Formula  Space group  System  Theory  Remark  Result  observed
BaGa2O4  Ama2  -  PBEsol  -  lattice constant a 8.827 Å; lattice constant b 9.272 Å; lattice constant c 5.338 Å  -
LuVO4  C2/c  Fe substituting for V, 1 in 4  TASK  -  net spin moment of the cell 3 μB; largest spin moment on one atom 2.523 μB  -
(001)-oriented Rb3AuSn4 surface  Pmmn  13.1 Å film  r²SCAN+D3(BJ)  -  electron affinity 3.0 eV  -
TaV4Ni  Cmmm  -  LDA  doubtful: it includes the strain energy of another functional's geometry  energy of mixing from V5Ni and Ta5Ni in the Cmmm structure 18.28 meV/atom  -
Fe9Se4S4  I4/mmm  -  PBEsol  doubtful  energy of formation -0.3 eV/atom  -
AuCrTe2  R-3m  (11-20) surface, 7.9 Å film  PBEsol+DMFT  -  largest lasting moment of a d shell in the paramagnet 3.919 μB; largest instantaneous moment of a d shell 4.064 μB  -
Ba3AlN3  P6_3/m  -  HSE06  -  computed band gap 1.1 eV  -
Fe2Si  P-3m1  -  PBEsol+DMFT  -  largest lasting moment of a d shell in the paramagnet 2.320 μB; largest instantaneous moment of a d shell 2.588 μB  -
Hf3ZrS7Te  P3m1  yttrium at the zirconium position (Y(Zr)), 1 in 4  rVV10  -  density of states within about 0.4 eV of the Fermi level 0.176 states/eV per atom  -
UAsS  I4/mmm  (100) surface, 5.7 Å film  LDA  -  density of states within about 0.2 eV of the Fermi level 2.083 states/eV per atom; spin polarisation near the Fermi level 78.11 %; largest spin moment on one atom 1.498 μB  -
Au3In4Sb2  P3m1  neutral Au vacancy (next to 7 In and 1 Sb), 36-atom cell, from the pure elements  PET-OMAD-S (machine-learned potential)  -  defect formation energy 0.9 eV  -
GeP  R-3m  sheet, 2 layers  HSE06+D3(BJ)  -  ionization energy 5.6 eV  -
FePt5  P4/mmm  (110) surface, 3.9 Å film  HSE06  -  density of states within about 0.2 eV of the Fermi level 0.524 states/eV per atom; spin polarisation near the Fermi level 14.85 %; largest spin moment on one atom 3.589 μB  -
MnBiNbO5  P1  -  PBEsol  -  largest spin moment on one atom 4.103 μB  -
Nb5V3C3N5  P3m1  O substituting for C (next to 6 V), 11.1% O  PBEsol+DMFT  -  largest lasting moment of a d shell in the paramagnet 0.203 μB; largest instantaneous moment of a d shell 1.733 μB  -
Ga4PAs3  P-4m2  germanium at the phosphorus position (Ge(P)), 1 in 4  BEEF-vdW  doubtful: it includes the strain energy of another functional's geometry  substitution energy 1.3 eV  -
Ti2W2CN  I-4m2  -  HSE06  -  computed band gap 0.0 eV  -
V2Sn3S10  C2/m  2D sheet, 2 layers  rVV10  -  largest spin moment on one atom 0.990 μB  -
ScRhCu2  I4/mmm  -  HSE06  doubtful: it includes the strain energy of another functional's geometry  energy of formation -0.5 eV/atom  -
MgLaNiAl  -  slab cut parallel to the (110) plane, about 8 Å thick (on the ordered crystal's own axes), with Tl for the outermost Al  TASK  -  work function 3.8 eV  -
Zr4AlGe7  C2  neutral aluminum on the germanium site (Al(Ge)) (site 5 of 5), 48-atom cell, from the pure elements  LDA  doubtful: it includes the strain energy of another functional's geometry  defect formation energy 0.3 eV  -
Cd4SSeTe2  I-42m  -  B1WC  -  computed widest gap near the Fermi level 1.280 eV; computed gap between filled and empty levels 1.280 eV  -
LiNbO3-type ZnTiO3  R3c  W substituting for Zn, 1 in 8  HSE06  -  computed widest gap near the Fermi level 2.769 eV; computed gap between filled and empty levels 1.217 eV; net spin moment of the cell 2 μB; largest spin moment on one atom 1.608 μB  undoped ZnTiO3 (R-3): band gap = 3.1 eV
(111)-oriented fluorite NpO2 surface  -  12.3 Å film  MACE-MPA-0 (machine-learned potential)  -  surface energy 0.9 J/m2  -
SrPt2GaAl  I-4m2  (100) surface, 4.2 Å film  r²SCAN+SOC  doubtful  density of states within about 0.2 eV of the Fermi level 0.615 states/eV per atom  -
Rb2PtTe2  C2/m  iron at the platinum position (Fe(Pt)), 1 in 7  optB88-vdW  -  net spin moment of the cell 2 μB; largest spin moment on one atom 2.064 μB  -
Y4Ga2SnGe3  Cm  -  PBEsol  -  bulk modulus 79 GPa  -
Sn2Ge3SeTe4  Cm  neutral Te vacancy (site 2 of 4), 30-atom cell  r²SCAN+rVV10  -  mean outward shift of the defect site's first shell of neighbours -0.108 Å; largest shift of a host atom 1.058 Å  -
(110)-oriented RuPt surface  P4/nmm  3.8 Å film  HSE06  -  work function 5.4 eV  -
Bi2In3SbTe9  -  neutral bismuth on the indium site (Bi(In)) (site 2 of 2) in a sheet, 30-atom cell  HISS  -  computed widest gap near the Fermi level 0.979 eV; computed gap between filled and empty levels 0.979 eV  -
InGa3N4  R3m  neutral indium on the gallium site (In(Ga)) (site 2 of 3), 32-atom cell  HSE06  -  computed widest gap near the Fermi level 1.759 eV; computed gap between filled and empty levels 1.759 eV  InGa3N4 (alloy, P63mc): band gap = 2.55 eV (film, 105 nm, 295 K, optical transmission)
FePd8Cu2  C2/m  -  HSE06  doubtful: it includes the strain energy of another functional's geometry  energy of formation -0.2 eV/atom  -